Within LAK, a two-dimensional (2D) nanosheet of MoSTe₃W (remark: doubtful) is found to have an IP of 5.19 eV.
Hf substituting for In in In2Ga5P7 (Imm2) (1 in 4) was studied in PBEsol, where its lattice constant a equals 3.918 Å, its unit-cell parameter b equals 27.71 Å, its length of lattice vector c equals 5.542 Å, its average of the 4 shortest interatomic distances from the doping site equals 2.482 Å and its relative variation of the volume per atom equals -0.085 %.
orthorhombic MoNb₂W(010) (Cmmm) (6.8-Å-thick slab) was studied in LDA, where its theoretical energy gap equals 0.00 eV.
The (010) surface of Ti2SiGe (C2/m) (3.6 Å film) was studied in LDA, where its workfunction equals 4.09 eV.
A two-dimensional (2D) nanosheet of monoclinic Ga₃S₂Se (C2/m) (3L) was studied in LDA, where its IP equals 5.63 eV.
A silver atom occupying a manganese lattice site in cubic MnN₂O₆ (Pa3̄) (site fraction 1/4) was studied in PBE, where its cell spin magnetic moment equals 14 μB and its largest on-site spin moment equals 4.211 μB.
Within PBE, a two-dimensional (2D) nanosheet of monoclinic Ga₄SSeTe₂ (Pm) (2L) (remark: doubtful) is found to have an IP of 5.28 eV.
Within SevenNet-0 (machine-learned potential), orthorhombic Ge₂IrPt(100) (Pmn2₁) (3.7-Å-thick slab) is found to have an E_surf of 0.93 J/m^2.
diyttrium carbide electride(112̄0) (R3̄m) (3.6-Å-thick slab) was studied in PBE, where its E_surf equals 1.09 J/m^2.
Within SevenNet-0 (machine-learned potential), a neutral chromium-on-molybdenum antisite (site 1 of 2) in hexagonal CrMo₃N₄ (P6̄m2) (32-atom supercell, referenced to the pure elements) is found to have a defect formation energy of 0.03 eV.
Within HSE06@PBE, monoclinic CdO₄Zn₃ (Cm) is found to have a theoretical energy gap of 1.94 eV. Experimentally, CdO4Zn3 (alloy, P63mc) has a band gap of 2.46 eV (film, near-band-edge luminescence).
cubic Hf₄Ni₄Pb₃Si (P4̄3m) was studied in SevenNet-0 (machine-learned potential), where its average volume per atom equals 19.0 Å3/atom.
Within LAK, a neutral aluminum vacancy (site 6 of 6) in orthorhombic Al₁₂MoTa₂W (Pmmm) (32-atom supercell, referenced to the pure elements) (remark: doubtful: it includes the strain energy of another functional's geometry) is found to have a defect formation energy of 1.06 eV.
monoclinic CoFe₂MnNi₂ (P2/m) was studied in PBE, where its lattice constant a equals 4.167 Å, its unit-cell parameter b equals 2.761 Å, its length of lattice vector c equals 6.238 Å, its ρ equals 8.119 g cm⁻³, its average nearest-neighbor distance ⟨dNN⟩ equals 2.458 Å and its β angle of the conventional unit cell equals 102.2 degrees.
monoclinic GeIrPtSi(010) (P2₁/m) (7.2-Å-thick slab) was studied in revPBE, where its workfunction equals 4.49 eV.
Within MACE-MPA-0 (machine-learned potential), the (11-20) surface of ScInO3 (R3c) (10.8 Å film) is found to have an E_surf of 1.32 J/m^2.
A bismuth atom occupying a titanium lattice site in layered perovskite strontium orthotitanate (site fraction 1/5) was studied in PBE, where its theoretical max. energy gap near EF equals 1.470 eV and its theoretical E_LUMO − E_HOMO equals 0.413 eV. Experiment gives undoped Sr2TiO4 (I4/mmm) a band gap of 3.5 eV (powder, UV-Vis against BaSO4).
Within PBEsol+U, tetragonal As₂CoEuMn (I4̄m2) (remark: doubtful) is found to have a D(E) averaged from about 0.4 eV below to about 0.4 eV above EF of 0.699 states/eV per atom and an electron spin polarization in an energy window around EF of 6.44 %.
Within r2SCAN, rhombohedral AlGaN₁₀Sc₈ (R3̄m) (remark: doubtful: it includes the strain energy of another functional's geometry) is found to have an energy relative to the composition-weighted average of Sc₄GaN₅ and Sc₄AlN₅ in their R3̄m forms of 0.808 meV per atom.
Within RPBE, Fe substituting for Co in HfCo2 (Fd-3m) (1 in 16) (remark: doubtful: it includes the strain energy of another functional's geometry) is found to have an energy of substitution of -0.07 eV.
Within r2SCAN, the (100) surface of Bi2OSe2 (P4/nmm) (8.1 Å film) (remark: doubtful: it includes the strain energy of another functional's geometry) is found to have an E_surf of 0.33 J/m^2.
GaSe (P63/mmc) was studied in AM05, where its D(E) averaged from about 0.4 eV below to about 0.4 eV above EF equals 0.292 states/eV per atom.
A neutral nitrogen interstitial in tetragonal As₂CoMnNa₂ (P4̄m2) (calculated in a cell of 24 atoms) was studied in PBE (remark: doubtful), where its D(E) averaged from about 0.4 eV below to about 0.4 eV above EF equals 0.503 states/eV per atom, its electron spin polarization in an energy window around EF equals 16.33 %, its cell spin magnetic moment equals 5.942 μB and its largest on-site spin moment equals 2.789 μB.
Within PBEsol, the (111) surface of Ni (Fm-3m) (16.0 Å film) is found to have a D(E) averaged from about 0.2 eV below to about 0.2 eV above EF of 1.724 states/eV per atom, an electron spin polarization in an energy window around EF of -80.18 % and a largest on-site spin moment of 0.653 μB.
A gallium atom occupying a silicon lattice site in tetragonal Si₂Tc₂Th (I4/mmm) (at a (001) biaxial strain of +1.6% (ordered structure's axes), site fraction 1/10) was studied in PBEsol, where its lattice constant a equals 4.259 Å, its length of lattice vector c equals 9.671 Å, its average of the 5 shortest interatomic distances from the doping site equals 2.510 Å and its relative variation of the volume per atom equals 0.381 %.
Within PBEsol, alpha-ThSi2-type lanthanum disilicide(100) (4.3-Å-thick slab) is found to have an E_surf of 1.18 J/m^2.
Within PBE, a neutral gallium self-interstitial in tetragonal GaHf₂ (I4/mcm) (24-atom supercell, Hf-rich conditions) is found to have a defect formation energy of 3.19 eV.
Within MACE-MPA-0+D3(BJ) (machine-learned potential), a neutral antimony vacancy (6-fold site) in triclinic S₃Sb₄Te₃ (P1̄) (30-atom supercell, referenced to the pure elements) is found to have a defect formation energy of 0.88 eV.
Within PBE+D3(BJ), a neutral niobium vacancy (next to 6 Se) in hexagonal NbSSe (P6̄m2) (calculated in a cell of 24 atoms) (remark: doubtful) is found to have a D(E) averaged from about 0.4 eV below to about 0.4 eV above EF of 0.584 states/eV per atom.
Within LDA, oP10-chromium tetraboride(010) (5.4-Å-thick slab) is found to have a D(E) averaged from about 0.2 eV below to about 0.2 eV above EF of 0.364 states/eV per atom.
A neutral sulfur-on-selenium antisite (site 3 of 4) in trigonal MoS₄Se₄W₃ (P3m1) (calculated in a cell of 36 atoms) was studied in PBE+D3(BJ), where its mean radial displacement of the defect's first coordination shell (positive outward) equals -0.033 Å and its maximum atomic displacement in the host lattice equals 0.034 Å.
The (11-20) surface of PbGe2C (P-6m2) (3.9 Å film) was studied in LDA, where its D(E) averaged from about 0.2 eV below to about 0.2 eV above EF equals 0.553 states/eV per atom.